compound  space group  method  calculated bandgap [eV]  measured
YInSe2  R-3m, rhombohedral  an optimally tuned hybrid with spin-orbit coupling  1.38  -
LiBiSe2  R-3m, rhombohedral  DD-r2SCANH with spin-orbit coupling  0.97  -
Zn2SnS4  I-42m, tetragonal  DD-RSH-CAM with spin-orbit coupling  3.38  -
Ba2SbBr  R-3m, rhombohedral  hybrid DFT (HSE06)  1.46  -
K2HfBr6  Fm-3m, cubic  hybrid DFT (HSE06)  4.21  -
AgIn2S3I  Cm, monoclinic  hybrid DFT (HSE06)  1.73  -
Rb2TiBr6  Fm-3m, cubic  an optimally tuned hybrid with spin-orbit coupling  3.88  -
Ca2PI  R-3m, rhombohedral  DD-RSH-CAM with spin-orbit coupling  2.81  -
CuIn2Te3I  Cm, monoclinic  hybrid DFT (HSE06)  1.33  -
Ca2SbBr  R-3m, rhombohedral  hybrid DFT (HSE06)  1.54  -
vacancy-ordered double perovskite K2TiCl6  Fm-3m  hybrid DFT (HSE06)  3.39  -
defect stannite ZnGa2Se4  I-42m  DD-RSH-CAM with spin-orbit coupling  2.37  band gap 2.44 eV (defective stannite, single crystal, 0 K, temperature-dependent optical absorption)